When Sn substituting for Ge (site 3 of 6) in Ge6SSeTe4 (P3m1) (4.17% Sn) is calculated with DFT-r2SCAN, the computed largest eigenvalue gap in the neighborhood of the Fermi level is 0.406 eV and the computed energy gap between occupied and unoccupied states is 0.406 eV.
When Sn substituting for Zn (site 2 of 2) in CdHg2Zn2Te5 (P1) (1 in 6) is calculated with DFT-HSE06, the computed largest eigenvalue gap in the neighborhood of the Fermi level is 0.481 eV, the computed energy gap between occupied and unoccupied states is 0.481 eV, the net μ_spin per cell is 0.000 μ_B and the largest on-site spin moment is 0.000 μ_B.
When substitutional sodium on the calcium site (Na(Ca)) (9-fold site) in Ca₂MgAsSb (Cmc2₁, No. 36) (1-in-12 replacement) is calculated with DFT-HSE06, the computed largest eigenvalue gap in the neighborhood of the Fermi level is 1.604 eV and the computed energy gap between occupied and unoccupied states is 0.000 eV.
When a substitutional chlorine atom (Cl(C)) in rhombohedral graphite (carbon) (1-in-50 replacement) is calculated with DFT-HSE06, the computed largest eigenvalue gap in the neighborhood of the Fermi level is 0.331 eV, the computed energy gap between occupied and unoccupied states is 0.000 eV and the largest on-site spin moment is 0.056 μ_B. In experiments on undoped C (diamond, Fd-3m), the band gap is 5.48 eV (0 K).
When substitutional germanium on the phosphorus site (Ge(P)) in Tl₃PO₄ (thallium(I) phosphate) (P6₃, No. 173) (1-in-4 replacement) is calculated with DFT-HSE06, the computed largest eigenvalue gap in the neighborhood of the Fermi level is 3.253 eV and the computed energy gap between occupied and unoccupied states is 0.000 eV.
We ran DD-r2SCANH on substitutional nickel on the sulfur site (Ni(S)) (site 3 of 3) in TiS₃ (titanium trisulfide) (P2₁/m, No. 11) (1-in-24 replacement) and found that its computed largest eigenvalue gap in the neighborhood of the Fermi level is 1.316 eV and its computed energy gap between occupied and unoccupied states is 1.316 eV. Experimentally, undoped TiS3 (P21/m) has a band gap of 0.9 eV (77 K, photocurrent spectroscopy).
When Lu₂Si₂O₇ (lutetium pyrosilicate) (P2₁/m, No. 11) is calculated with AM05, the computed largest eigenvalue gap in the neighborhood of the Fermi level is 5.065 eV and the computed energy gap between occupied and unoccupied states is 5.065 eV. Measurements on Lu2Si2O7 (C2/m) find an optical gap of 7.15 eV (10 K, exciton peak in synchrotron VUV luminescence excitation).
When substitutional manganese on the hafnium site (Mn(Hf)) in cubic hafnium(IV) nitride (1-in-12 replacement) is calculated with r2SCAN+rVV10 (remark: doubtful: the moment doesn't fit the electron count, so bands are partly filled on this k-mesh), the computed largest eigenvalue gap in the neighborhood of the Fermi level is 0.239 eV and the computed energy gap between occupied and unoccupied states is 0.000 eV. Experiment gives undoped Hf3N4 (cubic (c-Hf3N4), I-43d) a band gap of 1.8 eV.
When CuGaSiSe₄ (I4̄, No. 82) is calculated with DFT-HSE06, the computed largest eigenvalue gap in the neighborhood of the Fermi level is 2.647 eV and the computed energy gap between occupied and unoccupied states is 2.647 eV.
We ran DFT-HSE06 on substitutional arsenic on the sulfur site (As(S)) (next to 4 Bi) in SrBi₂S₄ (Cmcm, No. 63) (As doping level: 6.25%) and found that its computed largest eigenvalue gap in the neighborhood of the Fermi level is 0.828 eV, its computed energy gap between occupied and unoccupied states is 0.828 eV, its net μ_spin per cell is 1 μ_B and its largest on-site spin moment is 0.595 μ_B.
We ran B3LYP on Al substituting for In (next to 2 Sb and 2 Te) in AgIn3Sb2Te2 (P-4m2) (1 in 12) and found that its computed largest eigenvalue gap in the neighborhood of the Fermi level is 0.478 eV and its computed energy gap between occupied and unoccupied states is 0.478 eV.
We ran DD-RSH-CAM on K₃Ta₂NbO₉ (Cmmm, No. 65) and found that its computed largest eigenvalue gap in the neighborhood of the Fermi level is 4.100 eV and its computed energy gap between occupied and unoccupied states is 4.100 eV.